Computed values

| formula | symmetry | case | method | result | observed |
|---|---|---|---|---|---|
| Hf2Fe3Si | No. 194 | - | r²SCAN | average vacancy-set energy 2.99 eV | - |
| Na3MoCl6 (sodium hexachloromolybdate(III)) | No. 163 | (0001)-oriented surface | r²SCAN+rVV10 | ionization potential 6.42 eV | - |
| double perovskite Ba2DySbO6 | - | (210)-oriented surface | r²SCAN | surface formation energy 1.37 J m⁻² | - |
| KGeSb | P63mc | - | r²SCAN | B0 29 GPa | - |
| LaCu3 | No. 166 | - | r²SCAN | theoretical density 8.11 g/cc; formation energy with respect to competing phases 56 meV per atom; cohesive energy Ec 4.01 eV atom⁻¹; DOS(EF) 0.59 per eV per atom | - |
| orthorhombic Ag3Sn | - | - | r²SCAN | B0 90 GPa | - |
| RbAgO | No. 139 | - | HSE | calculated lowest direct bandgap 2.85 eV | - |
| Si7C | No. 215 | (211)-oriented surface | r²SCAN+rVV10 | surface formation energy 1.38 J m⁻² | - |
| Ba2LaBiO6 | No. 12 | - | HSE | calculated lowest direct bandgap 3.71 eV | optical gap 1.77 eV (monoclinic double perovskite, powder, diffuse reflectance) |
| Au2InAl | P21/m | neutral In vacancy, In-rich | r²SCAN | energy of formation 1.15 eV | - |
| KGd(CO3)F2 | No. 70 | (011)-oriented surface | r²SCAN | ionization potential 5.46 eV | - |
| Ga5As3Te3 | No. 8 | (101)-oriented surface | r²SCAN | surface formation energy 0.51 J m⁻² | - |
| Al10Ge2O19 | No. 36 | - | r²SCAN | theoretical density 3.44 g/cc; formation energy with respect to competing phases 67 meV per atom; cohesive energy Ec 6.11 eV atom⁻¹ | - |
| orthorhombic LaScO3 | Pnma | - | HSE06, of the electrons alone, at long wavelengths | linear birefringence 0.039; refractive index n 2.074 | LaScO3 (Pnma): refractive index 2.15 (film, ellipsometry at 400 nm) |
| Cu2BeSiTe4 | No. 82 | neutral point defect V_Cu, Cu-rich | r²SCAN+rVV10 | energy of formation 0.12 eV | - |
| Bi2NiMnO6 (bismuth nickel manganese oxide) | No. 15 | (111)-oriented surface | r²SCAN+U | ionization potential 5.18 eV | - |
| BiGaO4 | P2/c | - | the study of doping limits (r²SCAN, against HSE06's band edges) | EF − EV at the p-type doping limit 1.45 eV; n-type doping limit below the conduction band minimum -1.61 eV | - |
| ZrCuGe | No. 62 | (101)-oriented surface, slab: large | RPBE | adsorption energy of atomic hydrogen at the GGA-RPBE level -0.86 eV | - |
| Heusler Ni2MnSb | Fm-3m | - | r²SCAN | B0 149 GPa | - |
| ordered Sn0.25Ge0.75O2 | No. 71 | - | HSE | formation energy -1.65 eV atom⁻¹ | - |
| Sc6WO12 | No. 148 | - | HSE | calculated lowest direct bandgap 4.83 eV | - |
| C14 SrMg2 | P63/mmc | - | r²SCAN | shear modulus G 18 GPa; Young's modulus (Y) 44 GPa | - |
| Sillén-type BaBiO2Br | Cmcm | (010) surface | r²SCAN+rVV10 | surface formation energy 0.44 J m⁻² | - |
| Ba12PtAu6 | R-3 | - | r²SCAN | average volume per atom 43.5 A^3/atom | - |